{"formula": "CdP4", "sg": "P2_1/c", "xc": "MS2", "mean atomic volume [Å^3/atom]": 20.4, "experiment": "volume = 20.67 Å³/atom (diffraction)"}
{"formula": "Cr5Ge3", "sg": "I4/mcm", "xc": "B3LYP", "spin magnetic moment of Cr [μ_B]": 3.54}
{"formula": "rock-salt LiCl", "sg": "Fm-3m", "xc": "optB86b-vdW", "longitudinal wave velocity v_l [km s⁻¹]": 5.61, "shear wave velocity [km s⁻¹]": 3.37, "Debye temperature T_D [K]": 435, "experiment": "longitudinal speed of sound = 5.273 km/s (rock salt, 295 K, Hill average of single-crystal constants, ultrasonic pulse), transverse speed of sound = 3.052 km/s (rock salt, 295 K, Hill average of measured single-crystal constants, ultrasonic pulse), Debye temperature = 422 K (calorimetric, limit T to 0 K)"}
{"formula": "LiZnP", "sg": "F-43m", "xc": "HSE06", "calculated electronic band gap [eV]": 1.91, "experiment": "band gap = 2.12 eV (95 K)"}
{"formula": "AlB2-type ZrB2", "xc": "r²SCAN0", "unit cell dimension a [Å]": 3.159, "lattice parameter c [Å]": 3.530, "experiment": "a = 3.17, c = 3.53 Å"}
{"formula": "NaYbS2", "sg": "R-3m", "xc": "r²SCAN+D4", "remark": "in its own antiferromagnetic order", "net magnetic moment μ [μB per atom]": 0.00, "experiment": "saturation moment per atom = 0.4 μB (in a saturating field, in the basal plane, high-field magnetization)"}
{"formula": "orthorhombic GdScO3", "xc": "HSE06+D3", "mean atomic volume [Å^3/atom]": 12.2, "experiment": "volume = 12.47 Å³/atom (diffraction)"}
{"formula": "sillenite-type Bi12TiO20", "xc": "vdW-DF2", "second-order elastic constant C33 [GPa]": 99.0, "second-order elastic constant C44 [GPa]": 19.4, "second-order elastic constant C66 [GPa]": 19.4, "experiment": "C44 = 24 GPa (295 K)"}
{"formula": "monoclinic EuPO4", "xc": "PBEsol", "shear modulus of a randomly oriented polycrystal [GPa]": 55.1, "polycrystalline Young's modulus E [GPa]": 142, "effective isotropic Poisson ratio": 0.284, "second-order elastic constant C11 [GPa]": 233, "second-order elastic constant C12 [GPa]": 59.4, "second-order elastic constant C13 [GPa]": 67.7, "experiment": "shear modulus = 62 GPa (polycrystal), Young's modulus = 162 GPa (polycrystal)"}
{"formula": "pyrite-type RhSe2", "sg": "Pa-3", "case": "on the r2SCAN structure", "xc": "HLE17", "calculated electronic band gap [eV]": 0.00, "experiment": "RhSe2 (IrSe2 structure, Pnma): optical gap = 0.6 eV (polycrystal, n-type)"}
{"formula": "KCu4AsS4", "sg": "P2_1", "case": "structure from r2SCAN relaxation", "xc": "HSE06", "calculated electronic band gap [eV]": 2.25}
{"formula": "Ti2AlN", "sg": "P6_3/mmc", "xc": "vdW-DF-cx", "longitudinal wave velocity v_l [km s⁻¹]": 8.66, "shear wave velocity [km s⁻¹]": 5.31, "Debye temperature T_D [K]": 743, "experiment": "longitudinal speed of sound = 8700 m/s (211 MAX phase), transverse speed of sound = 5.1 km/s (211 MAX phase), Debye temperature = 740 K (211 MAX phase, from elastic constants)"}
{"formula": "PbB4O7", "sg": "Pmn2_1", "xc": "r²SCAN, corrected for spin-orbit coupling", "E_form [eV/atom]": -2.39, "experiment": "formation enthalpy = -2858 kJ/mol (298 K)"}
{"formula": "Ta3N5", "sg": "Cmcm", "xc": "SCAN", "mean atomic volume [Å^3/atom]": 12.7, "experiment": "volume = 12.73 Å³/atom (diffraction)"}
{"formula": "rhombohedral KIO3", "xc": "PBE0", "calculated E_g (direct) [eV]": 4.66, "experiment": "KIO3 (P1): optical gap = 4.02 eV (single crystal, 298 K, optical absorption edge)"}
{"formula": "olivine-type Cd2GeO4", "case": "structure from r2SCAN relaxation", "xc": "G0W0 and the Bethe-Salpeter equation, for the lowest exciton, which may be dark or indirect", "calculated optical band gap [eV]": 3.01, "experiment": "band gap = 3.15 eV (powder, photoelectrolysis spectra)"}